First-principles data

## Zn₅S₂SeTe₂ (space group R3m)
MACE-MPA-0+D3(BJ) (machine-learned potential) results
C44: 16.35 GPa
Hill-averaged Poisson ratio: 0.338
aggregate compressional wave velocity V_P: 4.077 km s⁻¹
speed of sound (shear waves, polycrystal): 2.016 km s⁻¹
Debye temperature derived from elastic moduli: 234.9 K

## RuIrNi2Si8 (space group P4/mmm)
DFT-LDA results
formation energy per atom: -0.47 eV atom⁻¹

## SrZn2InGa (space group I4mm)
r2SCAN meta-GGA results
volume: 22.1 Å³ per atom

## Sr₂LaNi (space group P4mm)
DFT (PBEsol) results
volume: 33.2 Å³ per atom

## Sr₂Pd₂FeRuGe₄ (space group C222)
DFT (PBEsol) results
K_0: 76 GPa

## NaGaS₂ (space group I4̄2d), fixed AgGaS₂ cell
HSE06 hybrid DFT results
calculated band gap: 4.35 eV

## MoSi2C3 (space group P3m1)
vdW-DF results
density of states N(E) averaged over approximately E_F ± 0.2 eV: 0.259 states/eV per atom

## hcp Ru (space group P63/mmc)
DFT (PBEsol) results
C13: 194.8 GPa
C33: 704.6 GPa
C44: 206.0 GPa
Hill-averaged Poisson ratio: 0.246
aggregate compressional wave velocity V_P: 7.109 km s⁻¹
speed of sound (shear waves, polycrystal): 4.126 km s⁻¹
lab value: C13 167.4 GPa (hexagonal, single crystal, 293 K, ultrasonic), C33 624.2 GPa (hcp, single crystal, 298 K), C44 189.2 GPa (hexagonal, single crystal, 293 K, ultrasonic), Poisson's ratio 0.25 (hcp), longitudinal speed of sound 6.78 km/s (single crystal, 295 K), transverse speed of sound 3740 m/s (hcp)

## CdIn₂PbO₆ (space group R3)
DFT (PBEsol) results
volume: 13.3 Å³ per atom

## zinc-blende HgSe (space group F-43m), -3% biaxial strain in the (111) plane
PET-OMat-S (machine-learned potential) results
volume: 29.7 Å³ per atom
lab value: unstrained HgSe (F-43m): volume 28.07 Å³/atom (diffraction)

## In₄NAs₃ (space group P3m1)
DFT (PBEsol) results
lowest q = 0 optical phonon frequency ν_opt (minus sign if imaginary): 31.48 1/cm

## GdInO3 (space group R-3c)
DFT (PBEsol) results
calculated band gap: 2.64 eV